Task: estimate the PBEsol+D3(BJ) result for Ag(Mg) in Li2CaMgCl6 in R3, rhombohedral (1 in 4).
Answer: net spin magnetic moment per cell 1 μB and highest spin moment of any atom 0.332 μB

Q: What does HSE06 give for Ga(Pd) (site 1 of 4) in Pd20Te7 in R-3, rhombohedral (1 in 20)?
A: The energy of substitution is -0.2 eV.

Q: What does r²SCAN give for Li(Cu) (7-fold site) in SrCu3Ge2 in P63/mmc, hexagonal (1 in 18)?
A: The unit-cell parameter a is 4.127 Å, the cell length c is 14.48 Å, the mean dopant–neighbour distance over the 7 closest atoms is 2.552 Å and the atomic volume change ΔΩ/Ω0 is 0.527 %.

Q: What does rMS-RPBEl give for the (001) surface of LuVO3 in Pnma (7.7 Å film)?
A: The workfunction is 3.2 eV.

Q: What does TASK give for a two-dimensional structure of GeSb2Te4 in Pbam, orthorhombic (1 layer)?
A: The electron affinity is 3.3 eV.

Task: estimate the HSE12 result for TiCo(001) surface in Cmcm, orthorhombic (6.0 Å film).
Answer: calculated energy gap 0.0 eV
Experiment gives bulk TiCo (Pm-3m) a band gap of 0 eV (a metal, no gap).

Q: What does PBEsol+D3(BJ) give for monazite-type SrSeO4(001) surface (6.9 Å film)?
A: The electron affinity is 3.4 eV.

Task: estimate the HSE06 result for Sb(Se) (next to 4 Zn) in CdZn3Se4 in P-4m2, tetragonal (1 in 16).
Answer: calculated HOMO-LUMO energy gap ΔEHL 0.000 eV

Q: What does HSE06 give for a (010) film of VMo3 (about 9 Å thick ({110} on the underlying cubic axes), with Nb for the outermost V)?
A: The calculated energy gap is 0.0 eV.

Q: What does optPBE-vdW give for W3MoRu12 in Pmm2, orthorhombic?
A: The mean density of states in a window of roughly ±0.4 eV centred on EF is 1.012 states/eV per atom.

Task: estimate the PBEsol+D3 result for CsO2Cl(100) surface in Cmcm, orthorhombic (6.5 Å film).
Answer: calculated direct band gap 2.739 eV

Q: What does optB88-vdW give for Bi(Nb) (site 1 of 2) in HfTaNb4N6 in P-6m2, hexagonal (25% Bi)?
A: The mean density of states in a window of roughly ±0.4 eV centred on EF is 0.273 states/eV per atom.

Q: What does TPSS give for Si(Al) (site 1 of 3) in LaScAl4 in Pmma, orthorhombic (1 in 16)?
A: The mean density of states in a window of roughly ±0.4 eV centred on EF is 0.531 states/eV per atom.

Q: What does GAM give for O(i)^0 in Zn3S2Se in I-4m2, tetragonal (30-atom cell, from the pure elements)?
A: The formation enthalpy is 0.2 eV.

Q: What does DD-r²SCANH give for Se substituting for O (site 1 of 3) in CdZn3O4 in Pmn21 (1 in 16)?
A: The calculated maximum gap around the Fermi energy is 2.415 eV and the calculated HOMO-LUMO energy gap ΔEHL is 2.415 eV.
As measured, CdZn3O4 (alloy, P63mc) has a band gap of 2.46 eV (film, near-band-edge luminescence).

Task: estimate the LDA result for Zr2Nb2C3(001) surface in C2/m, monoclinic (10.7 Å film).
Answer: mean density of states in a window of roughly ±0.2 eV centred on EF 0.664 states/eV per atom

Task: estimate the RS-DDH result for v(O)^0 (site 4 of 6) in Ta2NbVO10 in Amm2, orthorhombic (28-atom cell).
Answer: calculated maximum gap around the Fermi energy 3.151 eV, calculated HOMO-LUMO energy gap ΔEHL 3.151 eV, net spin magnetic moment per cell 2 μB and highest spin moment of any atom 0.779 μB

Task: estimate the PBEsol result for TiSe(110) surface in Pnma, orthorhombic (6.0 Å film).
Answer: mean density of states in a window of roughly ±0.2 eV centred on EF 0.854 states/eV per atom

Q: What does PBEsol give for AgCuF3(001) surface in Pnma, orthorhombic (8.3 Å film)?
A: The average nearest-neighbour interatomic distance is 1.986 Å, the separation of the film's two opposite outermost atomic planes is 7.338 Å and the shortest interatomic distance is 1.838 Å.

Q: What does HSE06 give for a neutral Cu vacancy in MgTiCu4 in F-43m (24-atom cell, from the pure elements) (remark: doubtful: it includes the strain energy of another functional's geometry)?
A: The formation enthalpy is 1.1 eV.

Q: What does r²SCAN+D4 give for Mg2CdS2Se(100) surface in Cmc21, orthorhombic (6.2 Å film) (remark: doubtful: it includes the strain energy of another functional's geometry)?
A: The surface energy γ is 0.7 J/m².

Q: What does r²SCAN give for Pb3SnSe4(010) surface in C2/m, monoclinic (4.3 Å film)?
A: The average nearest-neighbour interatomic distance is 2.794 Å, the separation of the film's two opposite outermost atomic planes is 2.151 Å and the shortest interatomic distance is 2.734 Å.

Q: What does LDA give for V(F)^0 (3-fold site) in RbIO2F2 in Pca21, orthorhombic (24-atom cell)?
A: The net spin magnetic moment per cell is 1 μB and the highest spin moment of any atom is 0.143 μB.

Task: estimate the PBEsol result for KCO2H in Cmcm.
Answer: calculated direct band gap 4.186 eV

Task: estimate the revTPSS result for V(Ga)^0 (site 2 of 6) in Ga6PAs2Sb3 in P1, triclinic (24-atom cell, from the pure elements) (remark: doubtful: it includes the strain energy of another functional's geometry).
Answer: formation enthalpy 1.7 eV

Task: estimate the HSEsol result for Rh2NiAl4(10-11) surface in R-3m, rhombohedral (14.1 Å film) (remark: doubtful: it includes the strain energy of another functional's geometry).
Answer: surface energy γ 2.2 J/m²

Q: What does HSE06 give for V(Co)^0 (next to 4 Al and 8 Co) in Co6AlSi in P4/mmm, tetragonal (32-atom cell) (remark: doubtful: the cells may be in different spin or electronic states, so their differences needn't come from the stated change)?
A: The mean density of states in a window of roughly ±0.4 eV centred on EF is 0.196 states/eV per atom, the spin polarization ratio near the Fermi energy is 34.28 %, the net spin magnetic moment per cell is 36.75 μB and the highest spin moment of any atom is 2.112 μB.

Task: estimate the r²SCAN result for Sr3RuSb2O6 in P-3m1, trigonal.
Answer: formation energy from the elements -1.9 eV per atom

Task: estimate the PBEsol result for a neutral As-on-Te antisite (6-fold site) in a sheet of As2Te3 (35-atom cell).
Answer: workfunction 4.9 eV

Task: estimate the rMS-RPBEl result for V2Se3 in P21/m, monoclinic.
Answer: mean density of states in a window of roughly ±0.4 eV centred on EF 0.659 states/eV per atom

Task: estimate the PBEsol result for Mg2ScZn in P4mm, tetragonal.
Answer: formation energy from the elements -0.1 eV per atom

Task: estimate the PBEsol result for V(Ti)^0 (site 1 of 2) in Hf3Ti4TaN8 in R-3m, rhombohedral (32-atom cell, from the pure elements).
Answer: formation enthalpy 2.6 eV